Simulation summary

| formula | symmetry | theory | remark | formation energy [eV/atom] | expt. |
|---|---|---|---|---|---|
| monoclinic Pb₄SnSe₅ | C2/m | r2SCAN-L | doubtful: it includes the strain energy of another functional's geometry | -0.62 | - |
| hexagonal Ti₄C₃Bi | P6₃/mmc | BEEF-vdW | doubtful: it includes the strain energy of another functional's geometry | -0.68 | - |
| hexagonal BaSrO₂ | P6̄m2 | GGA-PBEsol | - | -2.68 | - |
| monoclinic Pt₄S₆TeSe | Cm | SevenNet-0 (machine-learned potential) | doubtful: it includes the strain energy of another functional's geometry | -0.33 | - |
| orthorhombic CsRb₃C₄O₄ | Amm2 | GGA-PBEsol | - | -0.86 | - |
| monoclinic SrAu₂Sn₂ | P2₁/m | PET-OMat-S (machine-learned potential) | - | -0.58 | - |
| monoclinic Hf₂ZrNi₂Si₃ | C2/m | LDA | doubtful: it includes the strain energy of another functional's geometry | -0.96 | - |
| orthorhombic In₅P₃Sb₂ | Imm2 | PET-OMat-S (machine-learned potential) | - | -0.15 | - |
| cubic Ca₆Sn₂O | Fm3̄m | r²SCAN | - | -1.23 | - |
| monoclinic SnPb₄Se₅S | C2/m | optB88-vdW | doubtful: it includes the strain energy of another functional's geometry | -0.47 | - |
| rhombohedral Ga₄Al₂P₃Sb₂As | R3 | r²SCAN | - | -0.40 | - |
| hexagonal PtCu₃ | P6₃/mmc | TM | doubtful: it includes the strain energy of another functional's geometry | -0.11 | PtCu3 (Pm-3m): formation enthalpy = -0.112 eV per atom |
| FeRh3Al2 | P4/mmm | GGA-PBEsol | - | -0.73 | - |
| orthorhombic Co₂Ni₃Cu₂Al₇ | Amm2 | r²SCAN | doubtful: it includes the strain energy of another functional's geometry | -0.53 | - |
| monoclinic BeAg₂SiTe₂Se₂ | C2 | GGA-PBEsol | - | -0.23 | - |
| cubic TaRhCu₄ | F4̄3m | r²SCAN | - | -0.15 | - |
| orthorhombic MgHfPt₂SbAs | Fdd2 | HSE06 | doubtful: it includes the strain energy of another functional's geometry | -1.01 | - |
| triclinic ZrS₂Br₂ | P1̄ | LDA | doubtful: it includes the strain energy of another functional's geometry | -1.46 | - |
| orthorhombic Ti₃C | Immm | PET-MAD-S 1.6 (machine-learned potential) | - | -0.51 | - |
| CaTeMoO6 | P-421m | r²SCAN | doubtful: it includes the strain energy of another functional's geometry | -2.18 | - |
| In2AlBSb4 | Cm | r²SCAN | - | 0.06 | - |
| La5As4S | I4/mmm | GGA-PBEsol | - | -1.69 | - |
| hexagonal Hf₃C₂Si | P6₃/mmc | r2SCAN+SOC | - | -0.99 | - |
| orthorhombic Sc₃ZnN | Cmcm | HSE06 | doubtful: it includes the strain energy of another functional's geometry | -0.97 | - |
| orthorhombic CoPt₃Cu₂ | Pmm2 | r²SCAN | - | -0.04 | - |
| ScHfZrAl3 | Imm2 | OFR2 | doubtful: it includes the strain energy of another functional's geometry | -0.43 | - |
| monoclinic Cs₂TlH₃F₆ | C2/m | WC | - | -2.25 | - |
| Cu2ZnIn2Se5 | Cm | SG4 | doubtful: it includes the strain energy of another functional's geometry | -0.41 | - |
| hexagonal ScAu₅ | P6̄2m | r²SCAN | - | -0.42 | - |
| triclinic SmLu₃S₈ | P1 | SevenNet-0 (machine-learned potential) | - | -1.66 | - |
| tetragonal Cd₄Sn₄SeS₅Te₂ | I4mm | SevenNet-l3i5 (machine-learned potential) | - | -0.40 | - |
| Ti2Nb2Mo5 | Immm | PET-MAD-S 1.6 (machine-learned potential) | - | -0.10 | - |